Computed values

TiMoS2Te2 in P3m1; rev-vdW-DF2; lattice constant a 3.430 Å; lattice constant c 13.05 Å
Ga4InAs5 in I-4, #82; PBE (remark: doubtful: it includes the strain energy of another functional's geometry); energy of formation -0.31 eV/atom
Al3Ru2, (001) film, with a thickness of about 7 Å; PBEsol (remark: doubtful); density of states within about 0.2 eV of the Fermi level 0.199 states/eV per atom
In2GaAl3Sb5As in Cm; PBEsol (remark: doubtful: the gap is so narrow that the bands may be inverted); mean electron mass 0.03 m_e
Ga5BAs6 in Pmm2, #25, neutral gallium vacancy (site 1 of 3), 24 atoms per supercell, pure elements as reference; PET-MAD-S 1.6 (machine-learned potential); defect formation energy 3.38 eV
diamond cubic Si in Fd-3m, #227; revPBE; volume 20.7 Å³/atom; vs lab value: volume 20.02 Å³/atom (300 K, diffraction)
SnCu3 in P63/mmc, #194, (0001)-oriented surface, t_film = 4.3 Å; LDA; density of states within about 0.2 eV of the Fermi level 0.503 states/eV per atom
Bi2In2Ni3 in C2/m, #12, (0 0 1)-oriented surface, t_film = 10.4 Å; SevenNet-l3i5 (machine-learned potential); surface energy 0.52 J/m2
MoHfN2 in P-6m2, #187, neutral molybdenum vacancy, 32-site supercell; PBE; density of states within about 0.4 eV of the Fermi level 0.476 states/eV per atom
Te in Cmmm, #65, (1 0 0)-oriented surface, t_film = 11.3 Å; r2SCAN; work function 4.74 eV; vs lab value: Te (amorphous): work function 4.95 eV
YNbO4 in P2/c, (001) surface, 5.3 Å film; WC; electron affinity 3.16 eV
MgHg2 in C2/m, (001) surface, 13.5 Å film; PBE; density of states within about 0.2 eV of the Fermi level 0.331 states/eV per atom
Li4Cl3I in R-3m, #166; MACE-MPA-0 (machine-learned potential); volume 19.7 Å³/atom
Sn2ZrSe3S3, sheet; rSCAN (remark: doubtful); ionization energy 6.58 eV
Mg3ZnS3Te in Amm2; PBE0@PBE; theoretical band gap 3.17 eV
ZnAgPt2 in P4/mmm, #123; PBEsol; density of states within about 0.2 eV of the Fermi level 0.350 states/eV per atom; mean Fermi velocity 8.889 10⁵ m/s
L12 Au3Cu, (1 1 1)-oriented surface, t_film = 9.2 Å; PBE+D3; work function 4.97 eV
SnSiO4 in Cmmm, #65, (0 1 0)-oriented surface, t_film = 16.1 Å; LDA; surface energy 1.54 J/m2
Pt7PdGe4Si4 in Cm, #8; LDA; energy of formation -0.62 eV/atom
Ta3NbSe8 in P-6m2, neutral Nb-on-Ta antisite (site 1 of 2), 36-atom cell, from the pure elements; PBE+D3(BJ); defect formation energy -0.13 eV
LuInO3 in C2/m, (100) surface, 11.7 Å film; PBE; ionization energy 6.24 eV
hcp Gd in P63/mmc, #194, (0001)-oriented surface, t_film = 8.7 Å; revPBE; work function 3.23 eV; vs lab value: work function 3.3 eV ((0001) face)
tetragonal WMgSr2O6, (1 0 0)-oriented surface, t_film = 8.4 Å; PBE; mean distance to the nearest neighbour 2.000 Å; distance between the film's outermost nuclei 7.943 Å; shortest distance between two atoms 1.814 Å
CoPt2Ni in Pmmm, (110) surface, 8.6 Å film; PBEsol; work function 5.40 eV